Computed values

rev-vdW-DF2 run on RuAsP (space group Pmn21) finished: bulk modulus K = 166 GPa
SevenNet-l3i5 (machine-learned potential) run on B2 lithium auride finished: volume = 15.4 Å^3/atom
GGA-PBEsol run on trigonal TiSiCSn (space group No. 156) finished: calculated energy gap = 0.00 eV
PET-MAD-S 1.6 (machine-learned potential) run on Mg5Cd2O7 (space group I4/mmm), +1.5% biaxial strain in the (001) plane finished: volume = 10.9 Å^3/atom
PBE+U run on monoclinic NiKF₄ (space group No. 12) finished: volume = 13.9 Å^3/atom
GGA-PBEsol run on tetragonal AlBP₂ (space group No. 115) finished: volume = 15.7 Å^3/atom
SevenNet-l3i5+D3(BJ) (machine-learned potential) run on hexagonal indium monosulfide (space group No. 187) (remark: without LO-TO splitting) finished: highest optical phonon frequency at Γ = 286 1/cm; vs measured: InS (Pnnm): highest zone-centre phonon 317.6 cm⁻¹ (single crystal, 300 K, Raman scattering)
PBE+D3(BJ) run on HgZn2Sn (space group F-43m), at 4 GPa finished: calculated energy gap = 0.00 eV
mBJ run on tetragonal ScLaMgO₄ (space group No. 107) finished: hole effective mass (harmonic mean over directions) = 2.916 mₑ
PBE+D3(BJ) run on trigonal WReS₂Se₂ (space group No. 156), under 1.5 GPa finished: unit-cell parameter a = 3.170 angstrom, lattice parameter c = 12.30 angstrom, density = 9.182 g/cm³, average distance from each atom to its closest neighbor = 2.438 angstrom, shortest center-to-vertex distance in the W coordination polyhedron = 2.401 angstrom, maximum distance from W to its first-shell neighbors = 2.526 angstrom
PET-OMat-S (machine-learned potential) run on monoclinic NiNbGe₂Si₂ (space group No. 5) finished: volume = 14.9 Å^3/atom
GGA-PBE run on tetragonal ordered Ge₀.₅Si₀.₅C (space group No. 115), (001) biaxial strain, ε = -0.75% finished: volume = 11.2 Å^3/atom
PBE+D3(BJ) run on rhombohedral AlInO₃ (space group No. 160), lattice parameters set to GaAlO₃ values finished: average electron effective mass = 0.19 mₑ
r²SCAN run on scandium chloride, atomically thin sheet finished: ionization potential = 8.61 eV
CHGNet 0.3.0 (machine-learned potential) run on orthorhombic Sn₂NiCu₃Ag₂ (space group No. 38), (001) biaxial strain, ε = +1% finished: energy difference ΔE with respect to the unstrained lattice = 0.653 meV per atom, avg. in-plane stress (+ = tension) = 0.630 GPa
RPBE run on beta-brass (ZnCu) finished: bulk modulus K = 101 GPa; vs measured: bulk modulus 116.2 GPa (298 K, adiabatic)
GGA-PBE run on fluoroperovskite cesium calcium fluoride, (001) biaxial strain, ε = +3% finished: average electron effective mass = 0.47 mₑ
PBE+D3(BJ) run on GaBP2 (space group P3m1) finished: formation enthalpy = -0.12 eV/atom
GGA-PBE run on tetragonal ordered Si₀.₂₅Ge₀.₇₅ (space group No. 115), (001) biaxial strain, ε = +2.4% finished: volume = 23.8 Å^3/atom
GGA-PBEsol run on orthorhombic SnInPd₃Ni₃ (space group No. 25) finished: density of states within about 0.2 eV of the Fermi energy = 1.138 states/eV per atom, spin polarization around the Fermi energy = -43.84 %, maximum atom-resolved spin moment = 0.677 Bohr magnetons
GGA-PBEsol run on alpha-stannous pyrophosphate finished: calculated energy gap = 3.19 eV
r²SCAN run on Mo5B2Si (space group I4/mcm), +2.4% biaxial strain in the (001) plane finished: unit-cell parameter a = 6.166 angstrom, lattice parameter c = 10.85 angstrom, density = 8.522 g/cm³, average distance from each atom to its closest neighbor = 2.350 angstrom, shortest center-to-vertex distance in the B coordination polyhedron = 2.197 angstrom, maximum distance from B to its first-shell neighbors = 2.434 angstrom; vs measured: unstrained Mo5B2Si (T2, tetragonal D8, I4/mcm): density 8.8 g/cm³; unstrained Mo5B2Si (tetragonal, I4/mcm): a = 5.998, c = 11.027 Å
MACE-MPA-0 (machine-learned potential) run on α-ferric oxide, (0001) biaxial strain, ε = +1.5% finished: energy difference ΔE with respect to the unstrained lattice = 4.710 meV per atom, avg. in-plane stress (+ = tension) = 4.657 GPa
GGA-PBEsol run on cubic magnesium indium sulfide (space group No. 227) finished: volume = 22.2 Å^3/atom; vs measured: volume 21.80 Å³/atom (diffraction)
rev-vdW-DF2 run on rhombohedral ScInAsCl (space group No. 160), lattice parameters set to InGaAsCl values finished: average electron effective mass = 0.50 mₑ
MEAM (force field) run on CSi3 (space group R3m) finished: volume = 15.3 Å^3/atom
GFN1-xTB (tight binding) run on 4H-silicon carbide, -2% uniaxial strain parallel to [0001] finished: volume = 11.1 Å^3/atom; vs measured: unstrained SiC (R3m): volume 10.35 Å³/atom (diffraction)
r²SCAN run on cubic perovskite potassium manganese fluoride (space group No. 221) finished: isotropic shear modulus μ (Hill approximation) = 31.45 GPa, polycrystalline Young's modulus (Hill) = 82.39 GPa, maximum atom-resolved spin moment = 4.186 Bohr magnetons, ν_VRH = 0.310, polycrystalline longitudinal elastic wave velocity v_l = 5.756 km/s, transverse wave speed c_T in a polycrystalline solid = 3.022 km/s; vs measured: shear modulus 32.5 GPa (VRH average of elastic constants of Aleksandrov et al.), ordered moment 5 μB (perovskite, for Mn), Poisson's ratio 0.294 (perovskite, single crystal, 298 K, Hill average of single-crystal constants, ultrasonic pulse), longitudinal speed of sound 5.62 km/s (perovskite structure, polycrystal), transverse speed of sound 3.08 km/s (perovskite structure, polycrystal)
GGA-PBE run on tetragonal AlGaNiRu (space group No. 99) finished: calculated energy gap = 0.00 eV
GGA-PBE run on trigonal ZnHgCd₂S₄ (space group No. 156), P3m1 chemical order, 30% hetero-pairs finished: average electron effective mass = 0.10 mₑ
Stillinger-Weber (force field) run on trigonal ordered ZnS₀.₈₇₅Se₀.₁₂₅ (space group No. 156), (0001) biaxial strain, ε = +1.5% finished: volume = 20.5 Å^3/atom
HSE run on Cu2O (space group Pn-3m) finished: calculated energy gap = 2.10 eV; vs measured: band gap 2.02 eV